DFT results

r2SCAN+D4 predicts that Al5NAs4 [#8] (remark: doubtful) has an electron effective mass of 0.18 mₑ.

PBEsol gives Ru substituting for Fe (site 1 of 4) in Nb3CrFe8 [Cm] (1 in 24) (remark: doubtful) a lattice parameter a of 8.149 Å, a length of lattice vector b of 4.700 Å, a c lattice constant of 8.173 Å, a mean distance between the dopant and its 6 nearest neighbours of 2.396 Å and a relative change in volume per atom of 1.282 %.

GAM gives TlO3Cl(11-20) surface [#160] (6.0 Å thick film) a computed E_g^dir of 4.595 eV.

PBEsol gives a (11-20) slab of magnesium indium nitride (Mg2InN) [#166] (8.0 Å thick film) an electron work function of 3.88 eV.

r2SCAN gives a neutral Al vacancy (VAl) (site 3 of 3) in Ba2MgGa3Al4 intermetallic [#115] (supercell of 30 atoms) an electronic density of states near the Fermi level (within about 0.4 eV) of 0.333 states/eV per atom.

LDA gives a neutral S vacancy (VS) (site 4 of 7) in TiMo3S7Se [#6] (supercell of 24 atoms) an electronic density of states near the Fermi level (within about 0.4 eV) of 0.198 states/eV per atom.

HSE06 gives In3AsS3(0 1 0) surface [#8] (4.0 Å thick film) (remark: doubtful) an electron affinity of 4.06 eV.

r2SCAN gives Sb substituting for P in KAu2PSe4 [I222] (1 in 4) a substitution energy of 0.08 eV.

PBEsol predicts that the (11-20) surface of MgYNi2Ga2 [P-3m1] (8.3 Å film) has an electron work function of 4.20 eV.

r2SCAN predicts that La4AsPTe2 [#25] has a ΔH_f of -1.89 eV atom⁻¹.

In the lab, ScVO4 (I41/amd) shows an optical gap of 3.49 eV (77 K, lowest band of the luminescence excitation spectrum). GW (G₀W₀@PBE) gives zircon scandium vanadate a computed largest gap near E_F of 4.699 eV and a computed gap between the highest occupied and lowest unoccupied levels of 4.699 eV.

r2SCAN+rVV10 predicts that Rh substituting for Pt in Sr2PtH4 [I4/mmm] (1 in 5) has a total magnetic moment per cell of 1 μB.

LDA gives a sheet of TaPdTe5 [Cmcm] (1 layer) (remark: doubtful: it includes the strain energy of another functional's geometry) a ΔH_f of -0.19 eV atom⁻¹.

LDA predicts that a (10-10) slab of palladium platinum antimonide (PdPtSb2) [#164] (10.7 Å thick film) (remark: doubtful) has an electronic density of states near the Fermi level (within about 0.2 eV) of 0.526 states/eV per atom.

HSE06 predicts that Al5NP3As(0 1 0) surface [#44] (3.8 Å thick film) (remark: doubtful: it includes the strain energy of another functional's geometry) has a surface energy σ of 0.74 J/m².

r2SCAN+D3(BJ) gives InAlS2Se [#36] an electron effective mass of 0.30 mₑ.